Calculated properties

When orthorhombic TiP2 (Pnma) is calculated with the RPA on formation and cohesion (on r2SCAN's orbitals) (remark: from hcp Ti), the energy of formation from the elements within the RPA is -0.83 eV/atom.
We ran the RPA on formation and cohesion (on r2SCAN's orbitals) on δ-Al(OH)3 and found that its energy of formation from the elements within the RPA is -1.90 eV/atom and its RPA atomization energy per atom is 4.41 eV/atom. Experiment gives Al(OH)3 (P21/c) a cohesive energy of 716.42 kcal/mol (enthalpy of atomisation at 298.15 K). Experiment gives Al(OH)3 (amorphous) a formation enthalpy of -1273 kJ/mol (298 K).
We ran the RPA on formation and cohesion (on r2SCAN's orbitals) on orthorhombic AlSiCN (Pmc21) and found that its energy of formation from the elements within the RPA is -0.78 eV/atom and its RPA atomization energy per atom is 5.67 eV/atom.
When FeB-type ZrGe is calculated with the RPA on formation and cohesion (on r2SCAN's orbitals) (remark: from hcp Zr), the energy of formation from the elements within the RPA is -0.86 eV/atom.
When Sc5Si3 (P63/mcm) is calculated with the RPA on formation and cohesion (on r2SCAN's orbitals), the energy of formation from the elements within the RPA is -0.77 eV/atom and the RPA atomization energy per atom is 4.91 eV/atom. In the lab, Sc5Si3 (P63/mcm) shows a formation enthalpy of -719.1 kJ/mol (solute-solvent drop calorimetry at 1473 K).
We ran the RPA on formation and cohesion (on r2SCAN's orbitals) on orthorhombic Ti3Ru (Immm) (remark: from hcp Ti) and found that its energy of formation from the elements within the RPA is -0.368 eV/atom.
When ilmenite-type MnGeO3 (R-3) is calculated with the RPA on formation and cohesion (on r2SCAN's orbitals) (remark: from α-Mn and O2 molecules), the energy of formation from the elements within the RPA is -1.977 eV/atom.
We ran the RPA on formation and cohesion (on r2SCAN's orbitals) on monoclinic Ba2O(OH)2 (C2/m) and found that its energy of formation from the elements within the RPA is -2.16 eV/atom and its RPA atomization energy per atom is 4.39 eV/atom.
We ran the RPA on formation and cohesion (on r2SCAN's orbitals) on Mg3PN (Pm-3m) and found that its energy of formation from the elements within the RPA is -0.90 eV/atom and its RPA atomization energy per atom is 3.34 eV/atom.
We ran the RPA on formation and cohesion (on r2SCAN's orbitals) on O3-NaScO2 (R-3m) and found that its energy of formation from the elements within the RPA is -3.15 eV/atom and its RPA atomization energy per atom is 5.62 eV/atom.
When monoclinic ZrTi2N (C2/m) is calculated with the RPA on formation and cohesion (on r2SCAN's orbitals) (remark: from hcp Zr and hcp Ti), the energy of formation from the elements within the RPA is -0.94 eV/atom.
We ran the RPA on formation and cohesion (on r2SCAN's orbitals) on TiV7 (R-3m) (remark: from hcp Ti) and found that its energy of formation from the elements within the RPA is 0.05 eV/atom.
We ran the RPA on formation and cohesion (on r2SCAN's orbitals) on cubic Ti6PdHg (Pm-3) (remark: from hcp Ti) and found that its energy of formation from the elements within the RPA is -0.21 eV/atom.
When cubic Ti6PdIn (Pm-3) is calculated with the RPA on formation and cohesion (on r2SCAN's orbitals) (remark: from hcp Ti and fcc In), the energy of formation from the elements within the RPA is -0.20 eV/atom.
We ran the RPA on formation and cohesion (on r2SCAN's orbitals) on ThAlSi2 (P-3m1) and found that its energy of formation from the elements within the RPA is -0.39 eV/atom.
We ran the RPA on formation and cohesion (on r2SCAN's orbitals) on BaBS3 (P21/c) and found that its energy of formation from the elements within the RPA is -1.29 eV/atom and its RPA atomization energy per atom is 4.41 eV/atom.
We ran the RPA on formation and cohesion (on r2SCAN's orbitals) on orthorhombic ThFeAl4 (Pmma) and found that its energy of formation from the elements within the RPA is -0.42 eV/atom.
When Hf2ZnC (P63/mmc) is calculated with the RPA on formation and cohesion (on r2SCAN's orbitals), the energy of formation from the elements within the RPA is -0.567 eV/atom and the RPA atomization energy per atom is 5.79 eV/atom.
We ran the RPA on formation and cohesion (on r2SCAN's orbitals) on cheremnykhite (Pb3Zn3V2TeO14) and found that its energy of formation from the elements within the RPA is -1.80 eV/atom.
When GaAsO4 (C2221) is calculated with the RPA on formation and cohesion (on r2SCAN's orbitals) (remark: from grey As), the energy of formation from the elements within the RPA is -1.73 eV/atom. Experiment gives GaAsO4 (P3121) a formation enthalpy of -240.6 kcal/mol (298 K).
We ran the RPA on formation and cohesion (on r2SCAN's orbitals) on orthorhombic C2N2 (Pbca) and found that its energy of formation from the elements within the RPA is 0.72 eV/atom and its RPA atomization energy per atom is 5.22 eV/atom.
We ran the RPA on formation and cohesion (on r2SCAN's orbitals) on scheelite-type LiScF4 and found that its energy of formation from the elements within the RPA is -3.84 eV/atom and its RPA atomization energy per atom is 5.22 eV/atom.
We ran the RPA on formation and cohesion (on r2SCAN's orbitals) on monoclinic KBiO2 (C2/c) and found that its energy of formation from the elements within the RPA is -1.52 eV/atom.
When tetragonal Ca2As (I4/mmm) is calculated with the RPA on formation and cohesion (on r2SCAN's orbitals) (remark: from grey As), the energy of formation from the elements within the RPA is -1.04 eV/atom.